Simulation summary

We ran HSE06 hybrid DFT on ScZnAlSn (Pmmm) and found that its theoretical bandgap energy is 0.0 eV.
When manganese monoselenide (MnSe) (P3̄m1, no. 164) is calculated with HSE06 hybrid DFT, the theoretical bandgap energy is 2.8 eV. Measurements on MnSe (NaCl type, Fm-3m) find a band gap of 2.5 eV.
When Li6UO6 (R-3) is calculated with HSE06 hybrid DFT, the theoretical bandgap energy is 4.2 eV.
When Zr₃S₂Se₂Te₂ (P3m1, no. 156) is calculated with TASK (remark: doubtful: so small a gap may close between the k-points), the theoretical bandgap energy is 0.0 eV.
When MgV₂S₄ (magnesium vanadium sulfide) (Pnnm, no. 58) is calculated with HSE06 hybrid DFT, the theoretical bandgap energy is 1.0 eV.
When intermetallic MnPd₃ (P6₃/mmc, no. 194) is calculated with DFT (PBEsol), the theoretical bandgap energy is 0.0 eV.
When Sr2ScCuO6 (Fm-3m) is calculated with PBEsol+DMFT, the theoretical bandgap energy is 0.8 eV.
We ran r2SCAN meta-GGA on TaNb₂Si₆ (tantalum niobium silicide) (P1, no. 1) and found that its theoretical bandgap energy is 0.0 eV.
When chalcopyrite magnesium silicon arsenide (-3% biaxial strain in the (100) plane) is calculated with HLE17, the theoretical bandgap energy is 1.9 eV. Experiment gives unstrained MgSiAs2 (I-42d) a band gap of 1.83 eV.
When GeSi₅ (C222, no. 21) (+1.5% biaxial strain in the (001) plane) is calculated with HSE06 hybrid DFT, the theoretical bandgap energy is 0.9 eV.
When C₁₃H₆Cl₂N₃O₂ (P2₁/c, no. 14) (-3% biaxial strain in the (001) plane) is calculated with rVV10, the theoretical bandgap energy is 0.8 eV.
We ran r²SCAN+D3(BJ) on CS2 (Pa-3) (+1.6% biaxial strain in the (001) plane) and found that its theoretical bandgap energy is 3.4 eV.
We ran GW (G₀W₀@r²SCAN) on Ag2HgSnSTe3 (Cm) (-0.8% biaxial strain in the (010) plane) (remark: doubtful) and found that its theoretical bandgap energy is 0.2 eV.
We ran HLE17 on AgGaSe₂O₈ (C2/m, no. 12) (+2.4% uniaxial strain along [001]) and found that its theoretical bandgap energy is 2.5 eV.
When intermetallic Au₄AgIn (Cmmm, no. 65) is calculated with r2SCAN meta-GGA, the theoretical bandgap energy is 0.0 eV.
We ran HSE06+D3 on TeSe (P1, no. 1) (+1% uniaxial strain along [100], other dimensions held) and found that its theoretical bandgap energy is 1.4 eV. Measurements on unstrained Se0.5Te0.5 (alloy, P3121) find an optical gap of 0.75 eV (approximate, nominal composition, optical absorption).